Simulation summary

Formula  Space group  System  Functional  V/N [Å^3/atom]  measured
monoclinic Hf2TiS5Se  Cm  [100] axis strained uniaxially by +4.5%  rVV10  23  -
HfZr2  P-6m2  -  r²SCAN  23  -
Ag  R-3m  -  HSE  18  Ag (Fm-3m): volume = 17.06 Å³/atom (diffraction)
trigonal SrZn2N2  P-3m1  -  r²SCAN  13  -
tetragonal ZrV2Ga4  I4/mmm  -  r2SCAN+SOC  15  -
tetragonal Cu2MgGeSe4  I-42m  -  DFT-LDA  22  -
rhombohedral SrB2SiO6  R-3  -  HSE  10  -
rhombohedral LaFeCo2  R-3m  -  optPBE-vdW  18  -
antiferroelectric sodium cyanide  -  -  HSE  16  -
Ga2AlP3  I-4m2  -  TM  20  -
tetragonal MgZnSi2P4  I-4  -  PET-MAD-S 1.6+D3(BJ) (machine-learned potential)  20  -
RbGaTe2  I4/mcm  -  PET-OMAD-S (machine-learned potential)  33  -